DFT results

| Formula | Symmetry | Case | Theory | Remark | Result | experimental value |
|---|---|---|---|---|---|---|
| B12O17Cl2 | C2 | - | r2SCAN+rVV10 | - | bulk modulus B_0 43 GPa | - |
| ScZrAs₂ | P4/mmm | - | r2SCAN meta-GGA | - | cell volume per atom 20.3 Å³ per atom | - |
| Cs4Al6O11 | C2/m | - | r2SCAN meta-GGA | - | cell volume per atom 16.2 Å³ per atom | - |
| Ti₆GaPb | P-6m2 | - | DFT (PBE) | - | formation energy per atom -0.16 eV atom⁻¹ | - |
| Mn₂FeZnC | P4/mmm | - | r2SCAN meta-GGA | - | mass density 6.76 g/cc; energy relative to competing phases 38 meV atom⁻¹; cohesive energy 4.09 eV atom⁻¹; density of states at the Fermi level 0.36 per eV per atom | - |
| PbHoF₅ | C2/c | - | HSE06 hybrid DFT | - | cell volume per atom 14.1 Å³ per atom | - |
| LiPbOBr | Pnma | - | r2SCAN+rVV10 | - | cell volume per atom 21.7 Å³ per atom | - |
| GdCrRuB₆ | Imm2 | - | r2SCAN meta-GGA | - | computed VBM–CBM gap 0.00 eV | - |
| LiAsO3 | C2/c | - | HSE06 hybrid DFT | - | computed smallest direct gap 5.47 eV | - |
| LaVI₆ | R3 | - | r2SCAN+rVV10 | - | mass density 4.88 g/cc; energy relative to competing phases 67 meV atom⁻¹; cohesive energy 3.40 eV atom⁻¹ | - |
| NaLiAl₂Te₄ | I-4 | - | HSEsol | - | cell volume per atom 31.4 Å³ per atom | - |
| K₂ZrF₆ (potassium hexafluorozirconate) | C2/c | - | HSE06 hybrid DFT | - | computed smallest direct gap 8.04 eV | - |
| NaCuGe₂O₆ | Cm | - | r2SCAN+rVV10 | the magnetic order is undecided | net magnetic moment μ 0.20 μ_B/atom | - |
| AlCl₃ (aluminum chloride) | C2/m | - | G₀W₀@r2SCAN, before the exciton | - | computed fundamental gap from G0W0 without electron–hole interaction 8.36 eV | - |
| Rb₂NaAu₃As₂ | P2₁/m | - | r2SCAN+rVV10 | - | bulk modulus B_0 29 GPa | - |
| Rb3LuI6 | C2 | - | r2SCAN+rVV10 | - | cell volume per atom 50.3 Å³ per atom | - |
| huntite-type yttrium iron borate | R32 | - | r2SCAN meta-GGA | - | mass density 4.10 g/cc; energy relative to competing phases 25 meV atom⁻¹; cohesive energy 6.26 eV atom⁻¹ | - |
| Fe₃(AsO₄)₂(OH)₂ | P-1 | - | r2SCAN+U | - | computed VBM–CBM gap 1.24 eV | - |
| NbRh₂Be | P4/mmm | - | r2SCAN meta-GGA | - | net magnetic moment μ 0.00 μ_B/atom | - |
| LaNiIr3Be4 | P4/mmm | - | r2SCAN meta-GGA | - | modulus of rigidity (G) 63 GPa; Young's modulus 168 GPa | - |
| Zn₂MnCr₃O₈ | C2 | - | r2SCAN meta-GGA | - | net magnetic moment μ 0.00 μ_B/atom | - |
| Tl₂GeO₃ | Pnma | - | r2SCAN meta-GGA | - | net magnetic moment μ 0.00 μ_B/atom | - |
| CaCrP | P4/nmm | - | r2SCAN linear response | - | spin-wave bandwidth (linear response) 210 meV; θ_CW (linear response) -2106 K | - |
| CoTaO₄ | Cmm2 | - | r2SCAN+U | - | formation energy per atom -2.30 eV atom⁻¹ | - |
| SrFe₂O₄ | Ama2 | - | r2SCAN+U | - | cell volume per atom 15.0 Å³ per atom | SrFe2O4 (P21/c): volume 14.32 Å³/atom (diffraction) |
| NaMn₂H₃O | I-4m2 | - | r2SCAN meta-GGA | - | mass density 3.31 g/cc; cohesive energy 3.08 eV atom⁻¹ | - |
| Mo₂Be₁₀C₇ | R-3m | - | r2SCAN meta-GGA | - | formation energy per atom -0.24 eV atom⁻¹ | - |
| Ti₃O₃(BO₃) | P6₃/m | - | DFT (PBE) | - | formation energy per atom -2.69 eV atom⁻¹ | - |
| roaldite (tetrairon nitride) | - | transition: Curie | r2SCAN linear response, Monte Carlo | - | Curie temperature from linear-response exchange parameters 1650 K | Curie temperature 761 K (Fe4N type) |
| ordered Hg₀.₅Cd₀.₅Se | C2/c | - | HSE06 hybrid DFT | - | computed VBM–CBM gap 1.68 eV | - |
| CuBr₂ (copper(II) bromide) | I-42d | - | r2SCAN+rVV10 | - | largest local moment 0.43 μ_B; net magnetization 0.00 T; energy of the lowest non-ferromagnetic order relative to the ferromagnetic state -18.6 meV per magnetic atom | CuBr2 (C2/m): ordered moment 0.39 μB (for Cu, 1.8 K, neutron powder diffraction) |
| SmPd₅Al | P4/mmm | - | DFT (PBE) | - | formation energy per atom -0.74 eV atom⁻¹ | - |